Calculated properties

When cubic titanium(IV) carbide is calculated with r²SCAN, the atomic volume is 10.1 A^3/atom. Experimentally, it has a volume of 10.13 Å³/atom (diffraction).

When Zr5Ru4Si (space group P4/mmm) is calculated with r²SCAN, the atomic volume is 17.4 A^3/atom.

When MoK2O3S (space group C2/m) is calculated with r²SCAN, the atomic volume is 20.4 A^3/atom.

We ran HSE on SnGa2Mg3O8 (space group P2/m) and found that its atomic volume is 11.1 A^3/atom.

When Hg30CuGdSe8S24 (space group Cm) is calculated with r2SCAN+rVV10, the atomic volume is 26.3 A^3/atom.

We ran r²SCAN on Pt4CaP6 (space group R-3) and found that its atomic volume is 17.1 A^3/atom.

When Ba4GeTe2 (space group Pbam) is calculated with r2SCAN+rVV10, the atomic volume is 44.0 A^3/atom.

We ran r²SCAN on anticotunnite dilithium oxide and found that its atomic volume is 7.6 A^3/atom. In the lab, Li2O (Fm-3m) shows a volume of 8.19 Å³/atom (diffraction).

We ran r²SCAN on IrSr3O6 (space group R-3c) and found that its atomic volume is 15.3 A^3/atom.

We ran r²SCAN on TiHf2C2 (space group C2/m) and found that its atomic volume is 14.0 A^3/atom.

When Mg6B14O30S (space group F23) is calculated with r²SCAN, the atomic volume is 8.9 A^3/atom.

When silver tetrabromoaluminate (space group I-4) is calculated with r2SCAN+rVV10, the atomic volume is 30.9 A^3/atom.

We ran HSEsol on Mg3Zn8SnTe12 (space group P1) and found that its atomic volume is 30.2 A^3/atom.

We ran r²SCAN on V5Zn6Li6SbO24 (space group P1) and found that its atomic volume is 13.2 A^3/atom.

We ran HSE06+D3 on MgBeTe2 (space group I-42d) and found that its atomic volume is 26.1 A^3/atom.

We ran r²SCAN on Zr4As2O13 (space group C2) and found that its atomic volume is 14.4 A^3/atom.

When NiIrGa2 (space group Fm-3m) is calculated with r2SCAN+rVV10, the atomic volume is 13.0 A^3/atom.

When inverse spinel cobalt ferrite (space group P4122) is calculated with r2SCAN+U, the atomic volume is 10.6 A^3/atom.

We ran r²SCAN on CdTa4C2 (space group P63/mmc) and found that its atomic volume is 14.8 A^3/atom.

We ran r²SCAN on LiSiSe2 (space group P-1) and found that its atomic volume is 22.7 A^3/atom.

When TiB3O6 (space group Pnma) is calculated with r²SCAN, the atomic volume is 11.8 A^3/atom.

When In12ZnEuSe7S7 (space group P1) is calculated with r2SCAN+rVV10, the atomic volume is 28.2 A^3/atom.

When Zr2MgN3 (space group P-3m1) is calculated with r²SCAN, the atomic volume is 11.7 A^3/atom.

We ran HSE on Mo3O8 (space group Cmmm) and found that its atomic volume is 13.1 A^3/atom.

We ran HSE on beta-tantalum oxide nitride and found that its atomic volume is 10.6 A^3/atom. When it is measured, the volume is 10.66 Å³/atom (diffraction).

When tantalum disulphide (space group P-3) is calculated with r2SCAN+rVV10, the atomic volume is 19.7 A^3/atom. In experiments on TaS2 (Fmm2), the volume is 35.06 Å³/atom (diffraction).

When ThCr4La11N20 (space group P4) is calculated with r²SCAN, the atomic volume is 14.8 A^3/atom.

When TiSi2N4 (space group P21/m) is calculated with r²SCAN, the atomic volume is 11.5 A^3/atom.

We ran GGA-PBEsol on CoReB4 (space group Pmma) and found that its atomic volume is 8.3 A^3/atom.

We ran r2SCAN+U on manganese orthoarsenate (space group P21/c) and found that its atomic volume is 13.2 A^3/atom. As measured, it has a volume of 13.09 Å³/atom (296 K, diffraction).

When Zr6Sn2C5 (space group P-3m1) is calculated with r²SCAN, the atomic volume is 15.6 A^3/atom.

We ran r2SCAN0 on C-type neodymium sesquioxide and found that its atomic volume is 17.1 A^3/atom. Experimentally, it has a volume of 16.97 Å³/atom (diffraction).